Simulation summary

| Formula | Symmetry | System | Method | Calculated band gap Eg [eV] | experimental value |
|---|---|---|---|---|---|
| WN | P63mc, no. 186 | - | DFT-PBE | 0.0 | - |
| (11-20)-oriented Zn2PI surface | P3m1, no. 156 | film thickness 8.1 Å | HSE06@PBE | 2.8 | - |
| (10-10)-oriented wurtzite BP surface | P63mc, no. 186 | film thickness 8.3 Å | DFT-PBE | 0.7 | bulk BP (F-43m): band gap 2.1 eV (indirect) |
| (100)-oriented ordered Sn0.5Ge0.5O2 surface | I-4m2, no. 119 | film thickness 7.8 Å | HSE06@PBE | 3.3 | - |
| K2PdC2 | P-3m1 | (11-20) surface, 10.4 Å film | HSE06@PBE | 2.1 | K2PdC2 (P-3m1): optical gap 2.55 eV (at the absorption edge's inflection point, at an unstated temperature, by diffuse reflectance, on a powder) |
| SnZnSe2 | R3m, no. 160 | - | HSE06@PBE | 0.6 | - |
| (010)-oriented InGaAlP3 surface | Cm, no. 8 | film thickness 5.9 Å | HSE06@PBE | 1.3 | - |
| GaS | P-6m2, no. 187 | 2D sheet, 2-layer slab | HSE06@PBE | 2.8 | GaS (beta-GaS, hexagonal layered, P63/mmc): band gap 2.44 eV (few layers, 10.3 nm, spectroscopic imaging ellipsometry) |
| Ga3NPAs | P3m1 | - | DFT-PBE | 0.0 | - |
| LaRhSn | P-62m, no. 189 | - | DFT-r2SCAN | 0.0 | band gap 0 eV (a metal, no gap) |
| t-ZrO2 | - | - | HSE06@PBE | 6.1 | band gap 5.8 eV (tetragonal) |
| ordered Zr0.25Ti0.75O2 | Pm, no. 6 | - | DFT-HSE06 | 4.7 | - |
| (110)-oriented AgPb surface | Pm-3m, no. 221 | film thickness 15.5 Å | DFT-PBEsol | 0.0 | - |
| ScZr2TaO8 | I-4, no. 82 | - | DFT-PBEsol | 3.6 | - |
| (111)-oriented C surface | Fd-3m, no. 227 | 8.2 Å layer with hydrogen surface passivation | PW91 | 2.9 | bulk C (diamond, Fd-3m): band gap 5.5 eV |
| B3N2As | Imm2 | (100) surface, 7.1 Å film | DFT-PBE | 1.4 | - |
| In3Ag | I4/mmm, no. 139 | - | revPBE | 0.0 | - |
| (100)-oriented SrSnP surface | P4/nmm, no. 129 | film thickness 6.5 Å | revPBE | 0.0 | bulk SrSnP (P4/nmm): band gap 0 eV (a metal, no gap) |
| (001)-oriented AgCu2Sn surface | Cmcm, no. 63 | film thickness 8.8 Å | DFT-PBEsol | 0.0 | - |
| cubic antiperovskite Ca3NSb | - | - | DFT-r2SCAN | 0.7 | - |
| ZrN | P63/mmc | (10-10) surface, 8.3 Å film | rev-vdW-DF2 | 0.0 | bulk ZrN (NaCl type, Fm-3m): band gap 0 eV (a metal, no gap) |
| (100)-oriented FePtPd2Ni2 surface | C2, no. 5 | film thickness 6.5 Å | DFT-PBE | 0.0 | - |
| HfV2H4 | I41/a | - | DFT-r2SCAN | 0.0 | - |
| ordered In0.75Ga0.25P | Pm, no. 6 | - | PBE0@PBE | 2.1 | In0.75Ga0.25P (P63mc): band gap 1.6 eV (nanostructure, 10 K, photoluminescence assigned to band-to-band emission) |